First-principles data

When Ge4 Nb1 Zr1 (space group F222) is calculated with PET-MAD-S 1.6 (machine-learned potential), the volume is 17.1 Å³ per atom.

When Hf3 O8 Zr1 (space group P-42m) (-3% uniaxial strain along [001]) is calculated with PET-OMat-S+D3(BJ) (machine-learned potential), the volume is 10.8 Å³ per atom.

We ran PBEsol on Ca1 Ni2 P2 (space group I4/mmm) (+2.4% uniaxial strain along [001]) and found that its volume is 14.0 Å³ per atom.

When InGaTe2 (space group I222) is calculated with MACE-MPA-0 (machine-learned potential), the volume is 31.3 Å³ per atom.

When β-silicon nitride (at 1.5 GPa) is calculated with GFN1-xTB (tight binding), the volume is 11.2 Å³ per atom. Experiment gives Si3N4 (P63/m) at ambient pressure a volume of 10.39 Å³/atom (200 K, diffraction).

We ran PBEsol on Al2 In2 K1 Na3 (space group P-4m2) (+1% uniaxial strain along [110]) and found that its volume is 24.1 Å³ per atom.

When GaBNAs (space group P3m1) is calculated with r2SCAN+rVV10, the volume is 14.1 Å³ per atom.

When C2 W1 Zr1 (space group Pmm2) (-1% uniaxial strain along [001]) is calculated with MACE-MPA-0 (machine-learned potential), the volume is 11.6 Å³ per atom.

We ran PET-OMAD-S (machine-learned potential) on Cu6 Ge1 Zn1 (space group P-6m2) and found that its volume is 12.0 Å³ per atom.

We ran PET-MAD-S 1.6 (machine-learned potential) on α-Al2S3 (space group P61) (-1% biaxial strain in the (0001) plane) and found that its volume is 21.1 Å³ per atom.

We ran rSCAN on C1 Si5 (space group P3m1) and found that its volume is 16.7 Å³ per atom.

We ran PBEsol on B8 Fe1 Zn1 (space group C2/m) and found that its volume is 7.9 Å³ per atom.

When ilmenite-type sodium niobate is calculated with PET-MAD-S 1.6 (machine-learned potential), the volume is 12.8 Å³ per atom. Measurements on NaNbO3 (R-3) find a volume of 12.83 Å³/atom (diffraction).

We ran PET-OMat-S+D3(BJ) (machine-learned potential) on beta-GaSe (space group P63/mmc) (+0.8% biaxial strain in the (0001) plane) and found that its volume is 24.9 Å³ per atom. Measurements on unstrained GaSe (P63/mmc) find a volume of 24.13 Å³/atom (diffraction).

We ran LDA on Al1 Ga1 P2 (space group P-4m2) and found that its volume is 19.9 Å³ per atom.

When Rb2Mg2SbBi (space group P4mm) (+2% uniaxial strain along [001]) is calculated with PBE, the volume is 36.3 Å³ per atom.